Formula & Symmetry & System & Functional & Volume [Å³ per atom] & experiment \\
\hline
LiTaNbO5(OH) & P1 & - & r2SCAN+rVV10 & 10.6 & - \\
BaVF7 & P312 & - & r2SCAN+U & 14.3 & - \\
cubic zinc telluride & P$\bar{4}$3n, No. 218 & - & PBE & 27.2 & ZnTe (F-43m): volume = 28.22 Å³/atom (diffraction) \\
trigonal SrEuBe$_{2}$Si$_{2}$ & P$\bar{3}$m1, No. 164 & - & r2SCAN & 20.7 & - \\
triclinic Fe$_{2}$Si$_{2}$O$_{5}$(OH)$_{4}$ & P1, No. 1 & - & r2SCAN+U+rVV10 & 10.1 & - \\
hexagonal YTl$_{3}$ & P6$_{3}$/mmc, No. 194 & - & r2SCAN & 26.7 & YTl3 (Pm-3m): volume = 25.63 Å³/atom (diffraction) \\
tetragonal MgCd$_{2}$Pb & P4/mmm, No. 123 & - & r2SCAN & 23.8 & - \\
BaCo(CO3)2 & R-3m & - & r2SCAN & 12.2 & - \\
Li7Y3Ag2P6 & P31m & - & r2SCAN+rVV10 & 16.4 & - \\
orthorhombic Li$_{2}$Hg$_{2}$O$_{3}$ & Fmm2, No. 42 & spin polarization neglected & r2SCAN & 14.9 & - \\
orthorhombic K$_{2}$BaTiSe$_{4}$ & Fddd, No. 70 & - & PBE & 34.0 & - \\
hexagonal Zr$_{2}$SF & P6$_{3}$/mmc, No. 194 & - & PBE & 16.4 & - \\
orthorhombic lithium orthothiostannate & I222, No. 23 & - & r2SCAN & 20.5 & - \\
orthorhombic Mn$_{3}$O$_{5}$(OH) & Pmn2$_{1}$, No. 31 & - & r2SCAN+U & 8.9 & - \\
monoclinic TiPN$_{3}$ & Pm, No. 6 & - & r2SCAN+rVV10 & 12.6 & - \\
KNb2(CN)6 & Amm2 & - & r2SCAN & 24.6 & - \\